At the r2SCAN level, a film, in (100) orientation, of Y2Au2Pb (approximately 8 Å thick) shows a work function of 3.6 eV.
According to r2SCAN, a film, in (100) orientation, of NbPt6Ni2 (about 11 Å thick, orientation given in the ordered crystal's axes, with palladium in place of the outermost platinum) has a work function of 4.9 eV.
At the SG4 level, an isolated sheet of hexagonal PtTe2 (space group P6_3mc, #186) (2-layer slab) shows a work function of 4.1 eV. In the lab, PtTe2 (1T, P-3m1) shows a work function of 4.65 eV (single crystal, (001) face, ultraviolet photoelectron spectroscopy).
At the MGGAC level, the (001) surface of orthorhombic NbWB (space group Cmcm, #63) (4.7 Å slab) shows a work function of 4.0 eV.
At the HSE06 level, the (110) surface of tetragonal MgSc3In2 (space group P4/mmm, #123) (7.5 Å slab) shows a work function of 4.0 eV.
At the LDA level, the (100) surface of tetragonal NbSn2 (space group I4/mmm, #139) (9.1 Å slab) shows a work function of 4.6 eV.
At the r2SCAN level, the (010) surface of monoclinic RuBiAs (space group P2_1/c, #14) (6.4 Å slab) shows a work function of 4.4 eV.
According to HSE12s, the (001) surface of monoclinic Au3Ag7 (space group C2/m, #12) (14.3 Å slab) has a work function of 4.3 eV.
According to r2SCAN, the (110) surface of tetragonal LaYAuZn (space group P4mm, #99) (7.7 Å slab) has a work function of 3.2 eV.
According to HSE06, a (100) film of YNi2Zn4 (about 10 Å thick (on the ordered crystal's own axes)) has a work function of 4.0 eV.
According to r2SCAN+D3(BJ), the (100) surface of Hf5C4N (space group C2/m) (14.1 Å film) has a work function of 4.1 eV.
According to HSE06, a (110) film of Nb5Pd4As4 (about 7 Å thick, with Pt for the outermost Pd) has a work function of 4.5 eV.
At the BLYP level, the (101) surface of Co8Al (space group I4/mmm) (9.4 Å film) shows a work function of 3.7 eV.
According to r2SCAN, an isolated sheet of Zr2VSe6 has a work function of 5.9 eV.
At the r2SCAN level, the (11-20) surface of rhombohedral CaRuGa2 (space group R-3m, #166) (4.2 Å slab) shows a work function of 3.0 eV.
According to r2SCAN, the (110) surface of tetragonal CuInSn2 (space group P4/mmm, #123) (4.5 Å slab) has a work function of 4.5 eV.